{"formula": "SiGe", "sg": "I-4m2", "case": "+3% uniaxial strain along [110], other dimensions held", "xc": "HSE06@PBE", "calculated E_g [eV]": 0.91, "expt.": "Si0.5Ge0.5 (alloy, amorphous): optical gap = 1.45 eV (film, hydrogenated a-Si,Ge:H, about 50 at.% Ge, glow discharge, Tauc plot)"}
{"formula": "beta-lithium phosphate", "sg": "Pmn2₁", "case": "uniaxial strain ∥ [001]: +0.8%", "xc": "HSE06@PBE", "calculated E_g [eV]": 7.67, "expt.": "unstrained Li3PO4 (Pnma): optical gap = 8.37 eV (single crystal, 78 K, optical absorption edge at K = 100 cm-1)"}
{"formula": "Sn2TiS6", "sg": "C2/m", "xc": "HSE03", "calculated E_g [eV]": 0.78}
{"formula": "WSTe", "sg": "R3m", "xc": "GW (G0W0 from PBE)", "calculated E_g [eV]": 0.76}